Calculated properties

Cs5Rb6NaO12 in Pmm2, #25 | DFT-r2SCAN (remark: doubtful) | lattice constant c: 21.89 Å
tetragonal PbTiO3, N substitutional on O (next to 2 Ti), 1/18 substitution | DFT-PBEsol (remark: doubtful) | lattice constant c: 4.209 Å
tetragonal HfO2, Sn substitutional on Hf, 1/8 substitution | DFT-r2SCAN (remark: doubtful) | lattice constant c: 5.182 Å | mean distance from the doped site to its 4 nearest neighbours: 2.005 Å | change in volume per atom: 0.409 %
La4Y2O9 in P3m1, #156, Hf substitutional on La (site 3 of 4), 1/12 substitution | DFT-PBE | lattice constant c: 18.60 Å | mean distance from the doped site to its 4 nearest neighbours: 2.044 Å | change in volume per atom: 0.301 %
S in P3121 | PBE+D3(BJ) | lattice constant c: 4.433 Å | density: 2.282 g/cm³ | mean distance to the nearest neighbour: 2.087 Å | mean distance from S to its 2 nearest neighbours: 2.087 Å [measured: S (octahedral (orthorhombic), Fddd): density = 2.07 g/cm³ (273 K)]
Tl2CrMnCl6 in P4/mmm, #123, O substitutional on Cl (next to 2 Cr), x_O = 8.33% | DFT-PBE | lattice constant c: 10.01 Å | mean distance from the doped site to its 2 nearest neighbours: 1.848 Å | change in volume per atom: -3.906 %
LaSbRu2O6 in R3, N substituting for O (next to 2 Ru), 16.7% N | DFT-PBE | lattice constant c: 13.70 Å | mean distance from the doped site to its 2 nearest neighbours: 1.811 Å | change in volume per atom: 3.605 %
ordered Al0.5In0.5 in R-3m, #166, Si substitutional on In, 1/16 substitution | DFT-PBE (remark: doubtful) | lattice constant c: 15.01 Å
YGe2NbO8 in I-4, #82, In substitutional on Ge (site 1 of 2), 1/4 substitution | DFT-PBEsol | lattice constant c: 10.94 Å | mean distance from the doped site to its 4 nearest neighbours: 2.131 Å | change in volume per atom: 5.543 %
Hg in P63/mmc | DFT-PBEsol | lattice constant c: 5.409 Å | density: 13.93 g/cm³ [measured: Hg (rhombohedral, R-3m): density = 14.492 g/cm³ (X-ray density)]
GaBNP in P-6m2, #187 | PBE+D3(BJ) (remark: doubtful) | lattice constant c: 6.720 Å
Al5InGa2Te3Se5 in Pm, #6 | r²SCAN+D3(BJ) (remark: doubtful) | lattice constant c: 16.78 Å
HfTiSi4 in Amm2, Ga substituting for Si (site 3 of 4), 25% Ga | DFT-PBE (remark: doubtful) | lattice constant c: 14.12 Å
beta-Ge3N4, Se substitutional on N (site 1 of 2), 1/16 substitution | DFT-PBEsol | lattice constant c: 3.181 Å | mean distance from the doped site to its 3 nearest neighbours: 2.399 Å | change in volume per atom: 4.765 %
NbAsO5 in P4/nmm | DFT-r2SCAN (remark: doubtful) | lattice constant c: 4.068 Å
LiAuF6 in R-3, Ni substituting for Au, 1 in 4 | DFT-r2SCAN | lattice constant c: 13.45 Å | mean distance from the doped site to its 6 nearest neighbours: 1.760 Å | change in volume per atom: -2.548 %
Mn2Co3Ni3 in P-4m2, #115, Zn substitutional on Ni (next to 4 Co, 4 Mn and 4 Ni), x_Zn = 16.7% | DFT-PBE (remark: doubtful) | lattice constant c: 6.932 Å
Pb2ZrTiO6 in Amm2, #38 | DFT-PBE (remark: doubtful) | lattice constant c: 8.883 Å
SiO2 in R32, #155, Sb substitutional on Si, 1/9 substitution | DFT-PBE | lattice constant c: 7.821 Å | mean distance from the doped site to its 4 nearest neighbours: 1.993 Å | change in volume per atom: 5.089 %
SnSi3C2Ge2 in Pmm2, P substituting for C (next to 4 Si), 1 in 8 | DFT-PBEsol (remark: doubtful) | lattice constant c: 10.97 Å
γ-InSe in R3m, Sn substituting for In (site 1 of 2), 1 in 14 | PBE+D3(BJ) (remark: doubtful) | lattice constant c: 24.82 Å
CdPtF6 in R-3, #148 | DFT-PBEsol | lattice constant c: 14.53 Å [measured: c = 14.603 Å (single crystal, X-ray diffraction)]
PbCaTi2O6 in Pmm2 | DFT-PBEsol (remark: doubtful) | lattice constant c: 4.423 Å
ordered Cd0.6Hg0.4Te in Cm, #8, Bi substitutional on Cd (site 3 of 3), 1/9 substitution | DFT-PBE | lattice constant c: 19.39 Å | mean distance from the doped site to its 4 nearest neighbours: 3.075 Å | change in volume per atom: 2.430 %